| Crystal | Space group | Case | Method | Result | expt. |
|---|---|---|---|---|---|
| SnTi$_{2}$Ba$_{3}$O$_{9}$ | Cmm2, orthorhombic | - | PBE | mean electronic dielectric constant ε$_{∞}$ 5.372; polarization-averaged long-wavelength refractive index 2.318 | - |
| SnBaNCl | R3m, rhombohedral | - | PBE+D3(BJ) | heat of formation -0.90 eV per atom | - |
| L10 FeNi | P4/mmm | -1% biaxial strain in the (001) plane | PBEsol | cell volume per atom 10.6 Å³/atom | unstrained FeNi (P4/mmm): volume 11.49 Å³/atom (diffraction) |
| GePbCSn | Pmm2 | - | AM05 | heat of formation 0.83 eV per atom | - |
| Sc$_{2}$PBr | P4/mmm, tetragonal | at 12 GPa | RPBE | calculated E$_{g}$ 0.00 eV | - |
| BiAu$_{3}$ | Fm$\bar{3}$m, cubic | - | PBEsol+SOC | cell volume per atom 19.9 Å³/atom | - |
| NiCoGe$_{2}$ | Pmc2$_{1}$, orthorhombic | -0.5% uniaxial strain along [010] | LDA | cell volume per atom 12.5 Å³/atom | - |
| LiPt | Pm$\bar{3}$m, cubic | - | optB86b-vdW | cell volume per atom 12.6 Å³/atom | LiPt (P-6m2): volume 13.62 Å³/atom (diffraction) |